Within DFT-PBEsol, Fe1 Te1 Ti1 [#216] is found to have a lattice parameter a of 5.809 angstrom, a mass per unit volume of 7.837 g/cm³ and a mean nearest-neighbor separation of 2.515 angstrom.
Hf1 O3 Sr1 [#99] was studied in DFT-PBEsol, where its lattice parameter a equals 4.110 angstrom, its c lattice constant equals 4.133 angstrom, its mass per unit volume equals 7.470 g/cm³ and its mean nearest-neighbor separation equals 2.181 angstrom. When Hf1 O3 Sr1 (orthorhombic perovskite, Pnma) is measured, the density is 7.6 g/cm³.
Within PBE+D3(BJ), WMoS3Se [P3m1] (at 3 GPa) is found to have a lattice parameter a of 3.154 angstrom, a c lattice constant of 11.91 angstrom, a mass per unit volume of 7.362 g/cm³, a mean nearest-neighbor separation of 2.415 angstrom, a shortest Mo–neighbor distance in the first coordination shell of 2.386 angstrom and a longest center-to-vertex distance in the Mo coordination polyhedron of 2.509 angstrom.
Within rev-vdW-DF2, Ge2 Pb1 Sn1 Te5 [#156] is found to have a lattice parameter a of 4.274 angstrom, a c lattice constant of 17.22 angstrom, a mass per unit volume of 6.760 g/cm³ and a mean nearest-neighbor separation of 2.968 angstrom.
Within DFT-PBEsol, Ge1 Ni3 Pt1 Si3 [#6] (biaxially strained by +1% in the (001) plane) is found to have a lattice parameter a of 5.286 angstrom, a unit-cell parameter b of 3.486 angstrom, a c lattice constant of 5.669 angstrom, a mass per unit volume of 8.392 g/cm³, a mean nearest-neighbor separation of 2.309 angstrom and a shortest Pt–neighbor distance in the first coordination shell of 2.373 angstrom.
Cr1 Fe1 Na1 O4 [#95] was studied in PBE+U, where its lattice parameter a equals 6.157 angstrom and its c lattice constant equals 8.272 angstrom.
Within DFT-PBE, Ge1 Si7 [#215] is found to have a lattice parameter a of 5.508 angstrom, a mass per unit volume of 2.675 g/cm³, a mean nearest-neighbor separation of 2.380 angstrom, a shortest Si–neighbor distance in the first coordination shell of 2.375 angstrom and a longest center-to-vertex distance in the Si coordination polyhedron of 2.415 angstrom.
Bi2 Pb1 Sn1 [#160] (at 4 GPa) was studied in DFT (LDA), where its lattice parameter a equals 4.129 angstrom, its mass per unit volume equals 10.68 g/cm³, its mean nearest-neighbor separation equals 3.059 angstrom, its shortest Bi–neighbor distance in the first coordination shell equals 3.050 angstrom, its longest center-to-vertex distance in the Bi coordination polyhedron equals 3.150 angstrom and its relative change in volume ΔV/V0 equals -6.922 %.
Within DFT (LDA), Ru5 Si3 [#55] (under uniaxial strain of +1.2% in the [001] direction) is found to have a lattice parameter a of 5.158 angstrom, a unit-cell parameter b of 9.697 angstrom, a c lattice constant of 4.043 angstrom, a mass per unit volume of 9.684 g/cm³, a mean nearest-neighbor separation of 2.415 angstrom and a shortest Si–neighbor distance in the first coordination shell of 2.354 angstrom.
Within DFT-PBEsol, Cr1 Cu1 O2 [#12] (under uniaxial strain of +1.6% in the [001] direction) is found to have a lattice parameter a of 4.910 angstrom, a unit-cell parameter b of 2.944 angstrom, a c lattice constant of 6.051 angstrom, a mass per unit volume of 5.833 g/cm³, a mean nearest-neighbor separation of 1.882 angstrom and a shortest O–neighbor distance in the first coordination shell of 1.852 angstrom.
Within DFT-PBEsol, Ga3 In1 P4 [#160] (biaxially strained by +0.8% in the (11-20) plane) is found to have a lattice parameter a of 3.938 angstrom, a c lattice constant of 38.86 angstrom, a mass per unit volume of 4.303 g/cm³, a mean nearest-neighbor separation of 2.382 angstrom, a shortest P–neighbor distance in the first coordination shell of 2.355 angstrom and a longest center-to-vertex distance in the P coordination polyhedron of 2.551 angstrom.
Cu1 Si4 Ti2 Zn1 [#115] was studied in DFT-PBEsol, where its lattice parameter a equals 3.565 angstrom, its c lattice constant equals 8.545 angstrom, its mass per unit volume equals 5.152 g/cm³, its mean nearest-neighbor separation equals 2.519 angstrom, its shortest Cu–neighbor distance in the first coordination shell equals 2.483 angstrom and its longest center-to-vertex distance in the Cu coordination polyhedron equals 2.521 angstrom.
Within PBE+D3(BJ), Mo3ReS6Se2 [P-6m2] (+1% uniaxial strain along [1-100]) is found to have a lattice parameter a of 3.214 angstrom, a c lattice constant of 24.27 angstrom, a mass per unit volume of 6.347 g/cm³, a mean nearest-neighbor separation of 2.419 angstrom, a shortest Re–neighbor distance in the first coordination shell of 2.387 angstrom and a longest center-to-vertex distance in the Re coordination polyhedron of 2.391 angstrom.
C2 N2 Nb3 Ti1 [#156] (biaxially strained by +0.5% in the (0001) plane) was studied in DFT (r2SCAN), where its lattice parameter a equals 3.012 angstrom, its c lattice constant equals 22.56 angstrom, its mass per unit volume equals 7.094 g/cm³, its mean nearest-neighbor separation equals 2.216 angstrom, its shortest N–neighbor distance in the first coordination shell equals 2.218 angstrom and its longest center-to-vertex distance in the N coordination polyhedron equals 2.298 angstrom.
Ge3 N8 Zr3 [#5] (biaxially strained by +1% in the (100) plane) was studied in DFT (r2SCAN), where its lattice parameter a equals 9.618 angstrom, its unit-cell parameter b equals 7.632 angstrom, its c lattice constant equals 6.860 angstrom, its mass per unit volume equals 5.571 g/cm³, its mean nearest-neighbor separation equals 1.894 angstrom and its shortest Zr–neighbor distance in the first coordination shell equals 2.019 angstrom.
Bi4AsO4Br [C2/m] (at 1 GPa) was studied in DFT-PBE, where its lattice parameter a equals 12.85 angstrom, its unit-cell parameter b equals 3.914 angstrom, its c lattice constant equals 8.076 angstrom, its mass per unit volume equals 8.921 g/cm³, its mean nearest-neighbor separation equals 2.444 angstrom and its shortest Bi–neighbor distance in the first coordination shell equals 2.230 angstrom.
Hf1 O4 Zr1 [#12] (biaxially strained by -0.5% in the (010) plane) was studied in DFT-PBE, where its lattice parameter a equals 11.90 angstrom, its unit-cell parameter b equals 3.622 angstrom, its c lattice constant equals 6.214 angstrom, its mass per unit volume equals 8.406 g/cm³, its mean nearest-neighbor separation equals 2.196 angstrom and its shortest Hf–neighbor distance in the first coordination shell equals 2.194 angstrom.
Within DFT-PBEsol, Ba2 Mn2 O1 Sb2 [#194] (biaxially strained by -1% in the (0001) plane) is found to have a lattice parameter a of 4.599 angstrom, a c lattice constant of 19.82 angstrom, a mass per unit volume of 5.894 g/cm³, a mean nearest-neighbor separation of 2.514 angstrom, a shortest Ba–neighbor distance in the first coordination shell of 2.655 angstrom and a longest center-to-vertex distance in the Ba coordination polyhedron of 3.486 angstrom. In experiments on unstrained Ba2 Mn2 O1 Sb2 (P63/mmc), a = 4.703, c = 19.94 Å (295 K, powder X-ray diffraction).
Al2 Ge2 Pd1 [#164] was studied in DFT (LDA), where its lattice parameter a equals 4.051 angstrom, its c lattice constant equals 6.112 angstrom, its mass per unit volume equals 5.842 g/cm³ and its mean nearest-neighbor separation equals 2.591 angstrom.
Within DFT (r2SCAN), wurtzite ZnS [#186] (input structure: wurtzite (B4)) is found to have a lattice parameter a of 3.804 angstrom, a c lattice constant of 6.244 angstrom, a mass per unit volume of 4.135 g/cm³, a mean nearest-neighbor separation of 2.333 angstrom and a shortest Zn–X distance (X any atom) of 2.333 angstrom. Measurements on ZnS (P63mc) find a = 3.82, c = 6.238 Å (wurtzite) and a density of 4.09 g/cm³ (wurtzite 2H, X-ray density).
Within DFT-PBEsol, CoAg3Cu2Sn6 [P-3m1] (+1% uniaxial strain along [11-20]) is found to have a lattice parameter a of 4.141 angstrom, a c lattice constant of 15.99 angstrom, a mass per unit volume of 8.477 g/cm³, a mean nearest-neighbor separation of 2.637 angstrom, a shortest Cu–neighbor distance in the first coordination shell of 2.435 angstrom and a longest center-to-vertex distance in the Cu coordination polyhedron of 2.751 angstrom.
Cl2 Ti1 [#164] (at 1 GPa) was studied in PBE+D3(BJ), where its lattice parameter a equals 3.224 angstrom, its c lattice constant equals 6.147 angstrom, its mass per unit volume equals 3.565 g/cm³, its mean nearest-neighbor separation equals 2.454 angstrom, its shortest Cl–neighbor distance in the first coordination shell equals 2.454 angstrom and its longest center-to-vertex distance in the Cl coordination polyhedron equals 2.454 angstrom. In experiments on Cl2 Ti1 (C6, P-3m1) at ambient pressure, the density is 3.13 g/cm³. In experiments on Cl2 Ti1 (P-3m1) at ambient pressure, a = 3.561, c = 5.875 Å.
Within DFT (r2SCAN), ZrSi2-type HfSi2 is found to have a lattice parameter a of 3.655 angstrom, a unit-cell parameter b of 14.60 angstrom, a c lattice constant of 3.639 angstrom, a mass per unit volume of 8.030 g/cm³, a mean nearest-neighbor separation of 2.553 angstrom and a shortest Hf–X distance (X any atom) of 2.692 angstrom. In the lab, it shows a = 3.677, b = 14.55, c = 3.649 Å (X-ray diffraction, on the paper's own axes) and a density of 7.98 g/cm³.
Within DFT-PBE, C1 Hf2 N2 Zr1 [#5] is found to have a lattice parameter a of 5.621 angstrom, a unit-cell parameter b of 9.757 angstrom, a c lattice constant of 5.623 angstrom, a mass per unit volume of 11.14 g/cm³, a mean nearest-neighbor separation of 2.274 angstrom and an angle between the a and c axes of the conventional cell of 109.3 deg.
H2 N1 Na1 [#82] (at 2 GPa) was studied in DFT (r2SCAN), where its lattice parameter a equals 5.665 angstrom, its c lattice constant equals 10.88 angstrom, its mass per unit volume equals 1.484 g/cm³, its mean nearest-neighbor separation equals 1.365 angstrom and its mean distance between the Na site and its first-shell neighbors equals 2.568 angstrom. As measured, H2 N1 Na1 (Fddd) at ambient pressure has a density of 1.39 g/cm³ (298 K).
Within DFT-PBE, Ca1 Cd1 Ge2 Li4 [#166] is found to have a lattice parameter a of 4.632 angstrom, a c lattice constant of 23.34 angstrom, a mass per unit volume of 3.740 g/cm³, a mean nearest-neighbor separation of 2.739 angstrom, a shortest Li–neighbor distance in the first coordination shell of 2.628 angstrom and a longest center-to-vertex distance in the Li coordination polyhedron of 3.228 angstrom.
Within DFT-PBEsol, Co3 Ni1 Si8 [#221] (at 4 GPa) is found to have a lattice parameter a of 5.300 angstrom, a mass per unit volume of 5.132 g/cm³, a mean nearest-neighbor separation of 2.291 angstrom, a shortest Ni–neighbor distance in the first coordination shell of 2.311 angstrom, a longest center-to-vertex distance in the Ni coordination polyhedron of 2.311 angstrom and a relative change in volume ΔV/V0 of -2.002 %.
Al1 Ba1 Si1 [#187] (biaxially strained by -0.5% in the (0001) plane) was studied in DFT (r2SCAN), where its lattice parameter a equals 4.280 angstrom, its c lattice constant equals 5.225 angstrom, its mass per unit volume equals 3.854 g/cm³, its mean nearest-neighbor separation equals 2.846 angstrom, its shortest Al–neighbor distance in the first coordination shell equals 2.471 angstrom and its longest center-to-vertex distance in the Al coordination polyhedron equals 2.471 angstrom.
Within DFT-PBE, Ba2BiTaO6 [P4/mmm] is found to have a lattice parameter a of 4.323 angstrom, a c lattice constant of 8.705 angstrom, a mass per unit volume of 7.765 g/cm³ and a mean nearest-neighbor separation of 2.269 angstrom.
Bi1 I4 Li1 [#12] was studied in PBE+D3(BJ), where its lattice parameter a equals 13.92 angstrom, its unit-cell parameter b equals 4.270 angstrom, its c lattice constant equals 7.391 angstrom, its mass per unit volume equals 5.533 g/cm³, its mean nearest-neighbor separation equals 2.996 angstrom and its angle between the a and c axes of the conventional cell equals 98.65 deg.
Al1 Ga1 O6 Sc2 [#146] was studied in DFT-PBE, where its lattice parameter a equals 5.151 angstrom, its c lattice constant equals 13.91 angstrom, its mass per unit volume equals 4.405 g/cm³ and its mean nearest-neighbor separation equals 1.964 angstrom.
Co1 Mn1 P1 [#62] (biaxially strained by -2.25% in the (001) plane) was studied in DFT-PBE, where its lattice parameter a equals 5.747 angstrom, its unit-cell parameter b equals 3.370 angstrom, its c lattice constant equals 6.782 angstrom, its mass per unit volume equals 7.324 g/cm³, its mean nearest-neighbor separation equals 2.259 angstrom and its shortest P–neighbor distance in the first coordination shell equals 2.189 angstrom. Experimentally, Co1 Mn1 P1 (Pnma) has a = 5.96, b = 3.49, c = 6.717 Å (diffraction, on the paper's own axes).